Calculated properties

vdW-DF-C09 gives niobium tungsten molybdenum sulfide (NbWMo2S8) in No. 25 (uniaxial strain ε = -1% along [010]) a density of states within about 0.4 eV of the Fermi level of 0.241 states/eV per atom.

DFT-PBEsol predicts that hafnium niobium sulfide (Hf3NbS8) in No. 121 has a formation energy of -1.20 eV per atom.

DFT-PBE gives CuAu-ordered InGaSb2 in P-4m2 a bulk modulus of 40 GPa.

In the lab, SiC (24-layer polytype, R3m) shows a volume of 10.37 Å³/atom (diffraction). PBE+D3 predicts that 4H-carborundum has a volume of 10.4 Å³ per atom.